First-principles data

pyrochlore Y2Mn2O7 (ferromagnetic (001) sheets with alternating magnetization) was studied in PBE+U (remark: doubtful: it includes the strain energy of another functional's geometry), where its energy relative to the FM-initialized state equals 27.36 meV per Mn atom.
Within DFT (PBEsol), Hf2TiVO8 in Cm (+3.6% biaxial strain in the (001) plane) is found to have a volume per atom of 13.7 Å³ per atom.
Within MS2, wurtzite gallium monophosphide in P63mc, #186 is found to have a ΔE relative to the ZB phase of 8.43 meV/atom.
Within DFT-LDA, PtSi (platinum monosilicide) in Pm-3m, #221 (under an applied pressure of 12 GPa) is found to have a volume per atom of 13.4 Å³ per atom. When PtSi (Pnma) at ambient pressure is measured, the volume is 14.95 Å³/atom (diffraction).
Within PBEsol+D3, Ag2CuAl in Cm (Cm order with 50% unlike pairs) is found to have a calculated E_gap of 0.00 eV.
Within PET-MAD-S 1.6 (machine-learned potential), Ta2Nb3N5 in Cm (+2% biaxial strain in the (001) plane) is found to have a strain energy of 16.12 meV/atom and an average of the two in-plane principal stresses (tension taken as positive) of 11.74 GPa.
NbReS2Se2 in P3m1 was studied in optB88-vdW, where its density of states within about 0.2 eV of the Fermi energy equals 0.783 states/eV per atom.
Within DFT (PBEsol), CoAg in R-3m, #166 (spin-unpolarized) is found to have a volume per atom of 13.3 Å³ per atom.
Within LDA (VWN), TaReS2Se2 in P3m1, #156 is found to have a total magnetic moment per atom of 0.00 μ_B/atom.
Within PET-MAD-S 1.6 (machine-learned potential), BeZn2 in Amm2 is found to have an enthalpy of formation of 0.12 eV/atom.
Within DFT (PBEsol), SrPbZrTiO6 in P4mm, #99 (lattice fixed to that of BaPbZrTiO6) is found to have an average nearest-neighbor distance of 2.090 Å and a ⟨d_NN⟩ (Sr site, 12-fold coordination) of 2.839 Å.
MgAuP in Pnma was studied in DFT (PBE) (remark: without LO-TO splitting), where its highest Γ-point phonon frequency equals 323 1/cm.
Within DFT (PBE), Be5Pt in F-43m, #216 is found to have a volume per atom of 8.9 Å³ per atom.
SiGe in P63/mmc was studied in vdW-DF-C09, where its volume per atom equals 18.3 Å³ per atom.
AgBiF4 in Cmmm was studied in DFT-LDA, where its volume per atom equals 16.7 Å³ per atom.
Sr2BiTaO6 in Pmm2 (on the lattice of Ba2BiTaO6) was studied in mBJ, where its electron effective mass m* equals 2.00 m₀.
RuSe2 (ruthenium diselenide) in Pnnm, #58 (lattice fixed to that of FeSe2) was studied in HSEsol, where its calculated minimum direct band gap equals 2.222 eV.
Within rigid-ion Morse (force field), MgZnO2 in Pmc21 (+3% uniaxial strain along [100], other dimensions held) is found to have a strain energy of 6.102 meV/atom and a uniaxial normal stress (compression negative) of 5.393 GPa.
Sc2CoZrO6 in Fm-3m, #225 was studied in DFT (PBE), where its volume per atom equals 11.5 Å³ per atom.
Mg6CdZnO8 in C2/m, #12 (uniaxial [100] strain of +1.5%) was studied in DFT (PBE), where its electron effective mass m* equals 0.32 m₀.
A 2D slab of SnZnSe2 was studied in SCAN (remark: doubtful), where its valence band maximum below the vacuum level equals 5.59 eV.
Within MACE-MPA-0+D3(BJ) (machine-learned potential), Ga2NAs in P3m1, #156 ((0001)-plane biaxial strain: -2.4%) is found to have a volume per atom of 16.2 Å³ per atom.
Within DFT (PBEsol), GeSn2N4 in P21/m, #11 (under an applied pressure of 5 GPa) is found to have a volume per atom of 14.6 Å³ per atom.
TiCoNi2Al2 in Amm2, #38 was studied in DFT (PBEsol), where its volume per atom equals 12.2 Å³ per atom.